Computed values

Formula, Space group, Case, Theory, Remark, Result, measured
IrCoGeSi, P21, "(001) surface, 14.1 Å film", PET-OMat-S (machine-learned potential), -, surface energy 1.63 J/m2, -
NbSe2, No. 166, "2D form, 3 layers", PBE+D3(BJ), -, mean distance to the nearest neighbour 2.595 Å; height between the outermost atoms 16.06 Å; mean spacing of the layers 6.338 Å, -
ZrN, P63/mmc, "(10-10) surface, 8.2 Å film", DFT (LDA), -, surface energy 2.56 J/m2, -
PbSb2Te4, R-3m, "sheet, 1 layer", DFT (LDA), -, formation energy -0.14 eV/atom, -
ScGa3Al2N6, Cm, "neutral N vacancy (next to 2 Al and 2 Ga), 36-atom cell", DFT-r2SCAN, "doubtful: the moment doesn't fit the electron count, so bands are partly filled on this k-mesh", net spin moment of the cell 0.553 μB; largest spin moment on one atom 0.101 μB, -
PAsO4, No. 62, "2D form, 1 layer", HSE06@PBE, -, electron affinity 3.89 eV, -
δ-WN (11-20), -, 8.5 Å film, DFT-PBEsol, -, surface energy 2.06 J/m2, -
Ni2SrGe2 (101), No. 139, 3.8 Å film, DFT-PBEsol, -, mean distance to the nearest neighbour 2.391 Å; distance between the film's outermost nuclei 3.125 Å; shortest distance between two atoms 2.254 Å, -
sphalerite ZnTe (110), -, 10.7 Å film, SCAN, -, ionization potential 5.32 eV, ionisation energy 5.76 eV ((110) face)
AgLaO2 (11-20), No. 166, 5.8 Å film, PBE+D3, -, electron affinity 1.79 eV, -
ordered In0.75Al0.25Sb0.75P0.25, No. 25, -, DFT-PBE, -, density 4.997 g/cm³; mean distance to the nearest neighbour 2.665 Å; lattice constant a 4.459 Å; lattice constant b 9.044 Å; lattice constant c 6.326 Å; mean distance from P to its 4 nearest neighbours 2.574 Å, -
ordered Ge0.9375Si0.0625, No. 156, -, DFT-HSE06, -, computed widest gap near the Fermi level 0.374 eV; computed gap between filled and empty levels 0.374 eV, -
beta-quartz GeO2, P6222, -, DFT-r2SCAN, -, volume 16.3 Å³/atom, GeO2 (P42/mnm): volume 9.26 Å³/atom (diffraction)
ZnMgSiO4, No. 74, "neutral Vac(Mg), 28-atom cell, from the pure elements", PBE+D3, doubtful: it includes the strain energy of another functional's geometry, formation energy 8.42 eV, -
Si2C, No. 227, -, DFT-PBEsol, doubtful, density of states within about 0.4 eV of the Fermi level 0.294 states/eV per atom, -
HfSi3C4, No. 156, -, DFT-PBE, -, volume 11.8 Å³/atom, -
Ti3CN2, Immm, -, DFT-PBE, -, volume 9.8 Å³/atom, -
ordered Zr0.5Ti0.5Si (100), No. 31, 5.6 Å film, DFT-PBEsol, -, surface energy 2.07 J/m2, -
GeTiO4, No. 113, -, DFT-PBE, -, volume 10.2 Å³/atom, -
Cu3Pt2Co3, No. 115, -, MACE-MPA-0 (machine-learned potential), -, formation energy -0.02 eV/atom, -
Sn3SSe5, No. 156, "neutral Vac(Se) (site 1 of 5), 36-atom cell", PBE0@PBE, -, computed widest gap near the Fermi level 1.395 eV; computed gap between filled and empty levels 1.395 eV, "undoped Sn3SSe5 (alloy, P-3m1): optical gap 1.41 eV (300 K, piezoreflectance)"
ordered InTe0.25Se0.5S0.25, No. 156, "Br(S), 1 in 4", PBE+D3(BJ), -, lattice constant a 4.105 Å; lattice constant c 16.82 Å; mean distance from the doped site to its 3 nearest neighbours 2.855 Å; change in volume per atom 1.350 %, -
Ag, -, "(111) film, about 7 Å thick, with Fe for the outermost Ag", DFT-PBEsol, -, magnetic moment 2.12 μB/atom, -
wurtzite CuCl (11-20), -, 9.3 Å film, rSCAN, doubtful: it includes the strain energy of another functional's geometry, surface energy 0.08 J/m2, -
Al5GaN4AsP, P3, -, PBE+D3, -, bulk modulus 128 GPa, -
Ge3N4, -, "(0001) thin film, about 8 Å thick, with As for the outermost N", RPBE, -, electron affinity 4.32 eV, -
ordered Hf0.25Zr0.75Si0.75Ge0.25, No. 6, -, SCAN, -, density of states within about 0.4 eV of the Fermi level 0.283 states/eV per atom, -
WNbTe4, No. 187, -, WC, doubtful: it includes the strain energy of another functional's geometry, formation energy -0.23 eV/atom, -
ordered Mg0.5Zn0.5Se, No. 123, "As(Se) (next to 4 Mg and 2 Zn), 1 in 16", r2SCAN+SOC, -, density of states within about 0.4 eV of the Fermi level 0.195 states/eV per atom, -
Sn2Zr (010), No. 70, 7.3 Å film, DFT-PBE, -, work function 4.32 eV, -
Zr2CSn MAX phase, P63/mmc, "(11-20) surface, 6.7 Å film", DFT-PBEsol, -, mean distance to the nearest neighbour 2.381 Å; distance between the film's outermost nuclei 4.955 Å; shortest distance between two atoms 2.142 Å, -
ZnP2O6, C2/c, -, DFT-PBE, -, computed band gap 4.59 eV, -